HSE06 run on BaSiN2 [#122] finished: calculated band gap = 3.30 eV [observed: BaSiN2 (Cmce): optical gap 4.1 eV (roughly, at an unstated temperature)]